crystal & space group & system & observed & theory & remark & result \\
\hline
Ru4AlSi3 & P4/mmm & - & - & r2SCAN meta-GGA & - & volumetric mass density 8.59 g/cm³; ΔE vs. competing phases 7 meV/atom; cohesive energy E$_c$ 6.07 eV atom⁻¹; DOS at the Fermi level 0.16 per eV per atom \\
BaY4Ge5 & Cmcm & - & - & r2SCAN meta-GGA & - & magnetic moment 0.00 μB per atom \\
triclinic Ni$_{20}$Pt$_4$Ge$_{22}$BAs & P1 & - & - & r2SCAN meta-GGA & - & formation enthalpy -0.27 eV atom⁻¹ \\
monoclinic RhSiTe & P2$_1$/c & - & - & r2SCAN+rVV10 & - & volume per atom 19.1 Å³ per atom \\
trigonal ZnO & P31m & - & ZnO (phase not stated): density = 5.68 g/cm³ (single crystal, hexagonal, class 6mm) & HSE06 hybrid DFT & - & volumetric mass density 5.33 g/cm³; ΔE vs. competing phases 71 meV/atom \\
rhombohedral K$_2$Th$_2$As$_3$ & R$\bar{3}$m & - & - & rev-vdW-DF2 & - & formation enthalpy -0.98 eV atom⁻¹ \\
Ca2NdAg2 & P4/mbm & - & - & r2SCAN meta-GGA & - & volumetric mass density 5.10 g/cm³; ΔE vs. competing phases 27 meV/atom; DOS at the Fermi level 0.57 per eV per atom \\
Ca20Si8O33(CO3)3 & P1 & - & - & r2SCAN meta-GGA & - & formation enthalpy -3.10 eV atom⁻¹ \\
BiSbO2S & P21/c & - & - & r2SCAN+D4 & - & volume per atom 19.5 Å³ per atom \\
Tl2VO4(AsO4) & Amm2 & - & - & HSE06 hybrid DFT & - & computed minimum direct band gap 2.94 eV \\
tetragonal Ga$_2$GeS & P$\bar{4}$m2 & - & - & r2SCAN meta-GGA & - & hydrogenic donor ionization energy E$_D$ 7.7 meV; donor Bohr radius 59.0 Å; static relative permittivity ε$_r$ screening a point charge 15.8 \\
rhombohedral HfTiCN & R$\bar{3}$m & (01$\bar{1}$8) surface plane & - & r2SCAN meta-GGA & on (01−18), N next to Hf, H to C & dissociative chemisorption energy of NH$_3$ with fragments on neighbouring sites at the r²SCAN level -0.71 eV \\
orthorhombic Ba$_3$SiO & Pnma & - & - & r2SCAN+rVV10, from the elastic constants & - & v$_L$ (polycrystal) 3.84 km/s; transverse elastic wave velocity v$_t$ of the polycrystalline material 2.15 km/s; elastic Debye temperature 229 K \\
tetragonal Fe$_4$AlSb$_2$ & I4/mcm & - & - & r2SCAN meta-GGA & - & site magnetic moment (max.) 2.58 Bohr magnetons; μ_0M_s 1.00 T; absolute DOS spin polarization at E$_F$ 60 %; magnetic energy difference ΔE = E$_{other}$ − E$_{FM}$ (lowest-energy other order) 41 meV per magnetic atom \\
NZP-type NaZr$_2$(AsO$_4$)$_3$ & - & - & - & HSE06 hybrid DFT & - & computed minimum direct band gap 5.98 eV \\
orthorhombic ReIr$_2$ & Pnma & - & - & r2SCAN meta-GGA & - & volumetric mass density 22.15 g/cm³; ΔE vs. competing phases 31 meV/atom; cohesive energy E$_c$ 7.48 eV atom⁻¹; DOS at the Fermi level 0.85 per eV per atom \\
tetragonal Mg$_3$CdO$_4$ & I4/mmm & F interstitial defect & - & the study of a defect (r2SCAN, against HSE06's band edges, with one trapped carrier's self-interaction removed) & - & formation energy of the defect with the Fermi level at mid-gap, under growth conditions that favour it 2.37 eV; interstitial incorporation energy of fluorine from its elemental phase, with the Fermi level at the centre of the band gap -0.96 eV \\
hexagonal LiNiSn & P6$_3$/mmc & (10$\bar{1}$2) surface plane, no spin & - & r2SCAN meta-GGA & - & electron work function 4.02 eV \\
orthorhombic SrMgO$_2$ & Pnma & - & - & r2SCAN meta-GGA & - & volumetric mass density 4.33 g/cm³; ΔE vs. competing phases 104 meV/atom; cohesive energy E$_c$ 5.17 eV atom⁻¹ \\
orthorhombic MgRhIr$_2$O$_8$ & Immm & - & - & r2SCAN meta-GGA & - & site magnetic moment (max.) 0.49 Bohr magnetons; μ_0M_s 0.00 T; absolute DOS spin polarization at E$_F$ 0.00 %; magnetic energy difference ΔE = E$_{other}$ − E$_{FM}$ (lowest-energy other order) -13 meV per magnetic atom \\
cubic LiCu$_3$ & Pm$\bar{3}$m & (100) surface plane & - & r2SCAN meta-GGA & - & surface energy per unit area 1.34 J m-2 \\
hexagonal CsInB$_2$N$_2$ & P6$_3$/mmc & - & - & r2SCAN meta-GGA & - & computed energy band gap 0.00 eV \\
AcGaO3 & Pm-3m & - & - & r2SCAN meta-GGA & - & formation enthalpy -2.96 eV atom⁻¹ \\
orthorhombic CrSi$_2$ & Cccm & no spin & CrSi2 (P6422): volume = 12.02 Å³/atom (diffraction) & r2SCAN meta-GGA & - & volume per atom 11.6 Å³ per atom \\